Li2MoBr6 (lithium molybdenum bromide) (No. 148); r2SCAN+U+rVV10; maximum local magnetic moment: 1.65 Bohr magnetons; saturation magnetic polarisation Js: 0.10 T; min(E_non-FM) − EFM: 3 meV per magnetic atom
Ag2FeGaS4 (silver iron gallium sulfide) (No. 82); r2SCAN+rVV10; ΔHf: -0.5 eV/atom
AgCaTeF (No. 129); hybrid DFT (HSE06); computed smallest direct gap: 2.31 eV
Ag3AsO4 (silver(I) arsenate) (No. 121); hybrid DFT (HSE06); computed smallest direct gap: 1.63 eV; vs experimental value: Ag3AsO4 (P-43n): band gap 1.55 eV (powder, diffuse reflectance)